Crystal  Space group  Functional  Volume [Å³/atom]  lab value
HfTiS2Se2  P2/m  rVV10  22.8  -
Mg6Zn5In  Imm2  PET-MAD-S 1.6 (machine-learned potential)  19.2  -
fergusonite YNbO4  C2/c  MACE-MPA-0 (machine-learned potential)  12.9  volume 12.36 Å³/atom (diffraction)
ordered PbSe0.5Te0.5  P4/mmm  SevenNet-l3i5 (machine-learned potential)  32.9  -